| Formula | Symmetry | Case | experiment | Theory | Result |
|---|---|---|---|---|---|
| CsNaHfF6 | F-43m | - | - | a learned potential, harmonic, on a structure that the potential relaxed and DFT didn't | lowest Γ-point optical phonon frequency from a machine-learned potential (negative if imaginary) 86 cm-1; maximum phonon frequency at Γ from a machine-learned interatomic potential (no NAC) 598 cm-1; lowest cell-doubling zone-boundary phonon frequency (MLIP, imaginary modes shown as negative) 41 cm-1; most negative phonon frequency (MLIP, 0 if no imaginary modes) 0 cm-1; highest phonon frequency from a machine-learned interatomic potential 598 cm-1; mean phonon frequency ⟨ω⟩ (MLIP) 229 cm-1 |
| Au2Se | Pn-3m | - | - | r²SCAN | optical dielectric constant 6.54; frequency of the softest optical mode at the Brillouin-zone center 22 cm-1; highest Γ-point phonon frequency including LO–TO splitting 271 cm-1; polar coupling factor 1/ε(∞) − 1/ε(0) 0.0080 |
| LiSr2ReO6 | R-3 | - | - | an independent-particle absorption spectrum (r2SCAN, shifted to HSE06's gap) | birefringence (λ = 589 nm) 0.000; index of refraction at 589 nm 2.34; computed absorption onset offset E_onset − E_g 0.34 eV |
| KCuAu2S2 | P21/m | - | - | r²SCAN | volumetric mass density 6.06 g/cm³; energy relative to the most stable decomposition products 20 meV per atom; cohesive energy of the solid 3.45 eV/atom |
| alpha-RuP4 | - | - | RuP4 (P-1): volume = 15.44 Å³/atom (diffraction) | PBEsol, at 300 K with vibrations | PBEsol volume at 300 K including vibrational effects 15.29 A^3/atom |
| SrN2 | I4/mmm | - | - | r2SCAN+rVV10 | heat of formation -0.69 eV/atom |
| BaPb2S3 | C2/m | - | - | r2SCAN+rVV10 | DOS effective mass of electrons m_de 0.78 mₑ; effective electron mass m_n* in the direction of lowest mass 0.19 mₑ; largest principal value of the conduction-band effective mass tensor 5.32 mₑ; interband spacing to the next-higher band at the electron band edge 0.86 eV; m*_DOS,h 0.84 mₑ; hole effective mass in the lightest direction 0.23 mₑ |
| LiPt3Zn2H | P4/mmm | - | - | r²SCAN | volumetric mass density 13.99 g/cm³; energy relative to the most stable decomposition products 21 meV per atom; cohesive energy of the solid 3.98 eV/atom; DOS at the Fermi level 0.18 per eV per atom |
| RhAsS | Pmn21 | temperature: 300 | - | r²SCAN | four-phonon contribution to the total scattering rate of heat-carrying phonons at 300 K (BTE, r2SCAN) 3 %; phonon MFP at 50% of cumulative κ_L at 300 K from the Boltzmann transport equation with r2SCAN 118.6 nm |
| HfIr6Ga | Fm-3m | - | - | r²SCAN | volume per atom 14.8 A^3/atom |
| Sr2PBr | R-3m | - | - | r2SCAN+rVV10 | orientation-averaged dn/dp 22.06 10⁻³ per GPa; max. stress optical coefficient (SOC) 5.85 per TPa; maximum acousto-optical figure of merit n⁶p²/(ρv³) for longitudinal sound waves 21.3 10⁻¹⁵ s³/kg |
| Cs4AgSnBi2 | Pma2 | - | - | r2SCAN+rVV10 | computed energy band gap 0.00 eV |
| κ-Ga2O3 | - | - | band gap = 4.9 eV (κ) | HSE06 | computed energy band gap 4.28 eV |
| Na4PtAu | I422 | wavelength: 633, thickness: 10 | - | PBEsol | smallest principal plasma frequency ħω_p 3.80 eV; optical reflectivity at a wavelength of 633 nm 52 %; LSPR quality factor −ε′/ε″ (λ = 633 nm) 0.91; CIELAB L* 73; a* (redness/greenness) 2; b* 8 |
| Ac3Sn | Pm-3m | - | - | r²SCAN | volume per atom 37.7 A^3/atom |
| YTe | P63/mmc | - | - | linear response in PBEsol | electron-phonon coupling constant λ 0.41 |